{"formula": "Ta2NbGe3", "sg": "P-3m1, #164", "xc": "rSCAN", "calculated bandgap [eV]": 0.00}
{"formula": "InS", "sg": "C2/m, #12", "xc": "r²SCAN0", "calculated bandgap [eV]": 2.31, "experimental value": "InS (Pnnm): band gap 1.9 eV (single crystal, 300 K, optical measurements)"}